Crystal	Space group	System	Functional	Remark	Result	expt.
WTa$_6$B$_7$	C2/m	-	GGA-PBEsol	-	heat of formation -0.62 eV atom⁻¹	-
Ga$_2$TeS	Ima2	-	GGA-PBE	doubtful	shortest center-to-vertex distance in the S coordination polyhedron 2.336 Å; maximum first-shell S–neighbour separation r$_{max}$ 2.336 Å	-
Si-II	-	+2% (001) biaxial strain, out-of-plane dimension fixed	GGA-PBEsol	-	DOS within ~0.2 eV of E$_F$ 0.369 states/eV per atom; average v$_F$ 12.49 10⁵ m/s; strain energy 9.372 meV atom⁻¹; average in-plane normal stress (+ tensile, − compressive) 4.937 GPa	-
Bi$_3$Sb$_3$SeS$_2$Te$_6$	-	sheet, biaxial in-plane strain ε = +0.8%	PBE+D3(BJ)	doubtful	valence band maximum below the vacuum level 5.10 eV	-
ZnLaPO	P4/nmm	-	GGA-PBE	-	cell length a 4.045 Å; unit cell dimension c 8.952 Å; mass density 5.696 g/cc; average nearest-neighbor distance 2.436 Å; shortest center-to-vertex distance in the O coordination polyhedron 2.374 Å; maximum first-shell O–neighbour separation r$_{max}$ 2.374 Å	a = 4.04, c = 8.91 Å
LiNa$_5$Se$_3$	P$\bar{6}$2m	at 2 GPa	GGA-PBE	-	volume 24.0 A^3/atom	-
Cd$_2$Sn$_2$P$_2$IBr	-	sheet, keeping the Sn$_2$Ge$_2$P$_2$IBr lattice	GGA-PBEsol	doubtful	work function 4.76 eV	-
Ag$_2$GeO$_3$	Pmmn	-	GGA-PBEsol	doubtful	DOS within ~0.4 eV of E$_F$ 0.117 states/eV per atom	-
rutile MgF$_2$	P4$_2$/mnm	-	GW (G₀W₀@PBE)	-	calculated band gap 11.13 eV	optical gap = 11.8 eV (single crystal)
InP	I4/mcm	-	GGA-PBEsol	without LO-TO splitting	highest phonon wavenumber at q = 0 (without LO–TO splitting) 287 1/cm	InP (zinc blende (B3), F-43m): highest zone-centre phonon = 306.9 cm⁻¹ (confocal micro-Raman)
Sn$_2$Ru$_2$Th	I4/mmm	-	r²SCAN	-	DOS within ~0.2 eV of E$_F$ 0.455 states/eV per atom	-
MgZnHg6SeSTe6	R3m	-1.5% biaxial strain in the (0001) plane	GGA-PBEsol	-	ε$_⊥$ (normal to the (0001) plane) 1.122 %	-
Ag	-	-	optB88-vdW	-	C$_{44}$ 49.64 GPa; Poisson's ratio ν$_H$ in the Hill approximation 0.368; longitudinal sound velocity v$_l$ (polycrystalline) 3.761 km/s; S-wave velocity of the polycrystalline material 1.717 km/s; elastic-constant Debye temperature T$_D$ 220.7 K	C44 = 46 GPa (fcc, single crystal), Poisson's ratio = 0.38 (298 K), longitudinal speed of sound = 3.65 km/s (polycrystal, 295 K), transverse speed of sound = 1600 m/s, Debye temperature = 225 K (bulk)
MgCd$_5$S$_5$Se	P31m	-	PET-OMat-S (machine-learned potential)	-	Hill shear modulus 17.26 GPa; Young's modulus (Voigt–Reuss–Hill average) 46.62 GPa; C$_{11}$ 75.93 GPa; C$_{12}$ 43.11 GPa; C$_{13}$ 36.18 GPa; C$_{33}$ 83.99 GPa	-
VCdO$_3$	Cmcm	unrelaxed symmetry: Cmcm	LDA	-	calculated band gap 0.00 eV	-
TiGeO4	P-421m	on the lattice of HfGeO4	GGA-PBEsol	-	average nearest-neighbor distance 1.959 Å; average Ti-site bond length (6 nearest neighbors) 2.011 Å	-
Zn$_2$Cd$_2$S$_3$Se	P3m1	-	PET-OMat-S (machine-learned potential)	-	volume 24.0 A^3/atom	-
Si$_7$C$_3$Ge$_4$	R3m	biaxially strained by -3% in the (0001) plane	PET-OMat-S (machine-learned potential)	-	volume 15.8 A^3/atom	-
VN	P6$_3$/mmc	biaxially strained by -2% in the (0001) plane	PET-OMat-S (machine-learned potential)	-	strain energy 13.82 meV atom⁻¹; average in-plane normal stress (+ tensile, − compressive) -13.37 GPa	-
Li5CoMn2O8	C2	-	PBE+U	-	cell length a 10.12 Å; b-axis lattice constant 5.724 Å; unit cell dimension c 4.949 Å; lattice parameter β (conventional cell) 109.5 degrees	-
Nb$_2$CN	P4/nmm	uniaxial [001] strain of -1.6%	r²SCAN	-	volume 10.9 A^3/atom	-
V2Nb3CN4	Immm	-	GGA-PBE	-	heat of formation -1.07 eV atom⁻¹	-
In$_4$Cr$_2$Nb$_3$	P6$_3$/mcm	-	GGA-PBE	-	volume 19.3 A^3/atom	-
AlGa$_3$O$_6$	R32	ordering with R32 symmetry, 50% of pairs unlike	LDA	doubtful: it includes the strain energy of another functional's geometry	total-energy difference E − E(ordered R3) 6.488 meV atom⁻¹	-